1. rhombohedral NiBr2 (space group R-3m), (0001)-plane biaxial strain: +1.6%: DFT-LDA largest local magnetic moment (spin contribution) 1.340 μB; vs experiment: unstrained NiBr2 (R-3m): ordered moment = 2 μB (for Ni)
2. cubic BePr3PSe4 (space group P-43m): GGA-PBEsol a-axis lattice constant 6.196 Å, crystal density 5.435 g/cm^3, average distance from each atom to its closest neighbor 2.514 Å, minimum first-shell coordination distance d_min of Be 2.169 Å, d_max from Be to its first coordination shell 2.169 Å
3. rhombohedral YLuO3 (space group R-3c), keeping the LaLuO3 lattice: GGA-PBEsol (remark: doubtful) average distance from each atom to its closest neighbor 2.191 Å
4. CdCl2-type NiCl2, (0001)-plane biaxial strain: +1%: r²SCAN magnetic moment 0.67 μ_B/atom
5. orthorhombic CSi7 (space group Amm2), (100)-plane biaxial strain: +2.4%: r²SCAN V/N 18.1 Å3/atom
6. hexagonal Fe2CoNi (space group P-6m2): r²SCAN (remark: doubtful: it includes the strain energy of another functional's geometry) formation enthalpy 0.10 eV/atom
7. monoclinic ordered Cd2Bi3I0.5Cl0.5 (space group C2): r²SCAN hole effective mass (harmonic mean over directions) 0.275 m_e
8. rhombohedral Lu3InGaN5 (space group R3m), keeping the Sc3InGaN5 lattice: HSE03 calculated smallest valence-to-conduction band gap at the same k-point 2.158 eV
9. monoclinic SnSi2O6 (space group C2): MACE-MPA-0+D3(BJ) (machine-learned potential) V/N 14.1 Å3/atom
10. trigonal Cd3Zn3SSe5 (space group P3m1): GGA-PBE hole effective mass (harmonic mean over directions) 0.285 m_e, Hill-averaged shear modulus GH 19.33 GPa, Young's modulus E in the Hill approximation 51.45 GPa, C11 75.77 GPa, C12 38.62 GPa
11. trigonal CdZn2Te3 (space group P3m1): Stillinger-Weber (force field) V/N 30.1 Å3/atom
12. Al3NP2 (space group P3m1): r²SCAN+rVV10 bulk elastic modulus 110 GPa
13. tetragonal Al5P4Bi (space group I-4): HSE06@PBE calculated smallest valence-to-conduction band gap at the same k-point 2.099 eV
14. CuS (space group Fm-3m): PET-OMat-S (machine-learned potential) V/N 14.4 Å3/atom; vs experiment: CuS (P63/mmc): volume = 16.97 Å³/atom (diffraction)
15. rhombohedral Cs4GaTaCl12 (space group R-3m): SevenNet-0 (machine-learned potential) (remark: without LO-TO splitting) highest-frequency Γ mode without LO–TO splitting 337 1/cm
16. Co3Fe2O6 (space group Pnnm): PBE+U magnetic moment 0.00 μ_B/atom
17. Zr3TiO8 (space group Amm2), at 12 GPa: GGA-PBEsol (remark: doubtful) hole effective mass (harmonic mean over directions) 1.762 m_e
18. hexagonal close-packed La, (0001)-plane biaxial strain: +2%: r²SCAN (remark: doubtful) electronic DOS in a window of about ±0.2 eV centered on the Fermi energy 1.460 states/eV per atom
19. Fe2Co3Ni3 (space group P4mm): GGA-PBE magnetic moment 1.49 μ_B/atom
20. InGaS2 (space group P-6m2): PBE+D3(BJ) lowest zone-center optical phonon frequency (negative if imaginary) 18.03 1/cm
21. rhombohedral Mg3Zn4O7 (space group R3m), R3m-ordered, unlike-pair fraction 43%: GGA-PBE energy per atom referenced to the R3m-ordered phase with 29% unlike pairs -3.432 meV/atom
22. monoclinic Sn3CdO4 (space group C2/m): DFT-LDA (remark: doubtful: it includes the strain energy of another functional's geometry) formation enthalpy -1.29 eV/atom
23. trigonal TiCuAl (space group P3m1): MACE-MPA-0 (machine-learned potential) C11 118.7 GPa, C12 75.68 GPa, C13 64.28 GPa, C33 182.2 GPa, C44 36.31 GPa
24. tetragonal NbBi (space group I41md), (001)-plane biaxial strain: +0.8%: DFT-LDA total energy per atom referenced to zero strain 1.922 meV/atom, average in-plane stress (tensile positive) 1.724 GPa
25. rhombohedral ordered In0.6Ga0.4P0.2As0.8 (space group R3m): PET-OMat-S (machine-learned potential) (remark: without LO-TO splitting) highest-frequency Γ mode without LO–TO splitting 305 1/cm
26. tetragonal Er2CH2 (space group I-4m2): PET-OMat-S (machine-learned potential) V/N 21.0 Å3/atom
27. orthorhombic OsPSb (space group Pmn21): BLYP electron band mass 0.65 m_e
28. CsCuBr3 (space group P63/mmc): GGA-PBE largest local magnetic moment (spin contribution) 0.454 μB
29. monoclinic Fe2V3NiO8 (space group Cm): r²SCAN largest local magnetic moment (spin contribution) 3.910 μB
30. GeGaSbTe4, nanosheet, +2.4% in-plane biaxial strain: GGA-PBEsol (remark: doubtful: the gap is so narrow that the bands may be crossed or inverted) calculated smallest valence-to-conduction band gap at the same k-point 0.417 eV
31. NbMo3C2N2 (space group P3m1): PET-MAD-S 1.6 (machine-learned potential) (remark: without LO-TO splitting) highest-frequency Γ mode without LO–TO splitting 624 1/cm
32. orthorhombic HfTi2VO8 (space group Cmmm): CHGNet 0.3.0 (machine-learned potential) V/N 11.1 Å3/atom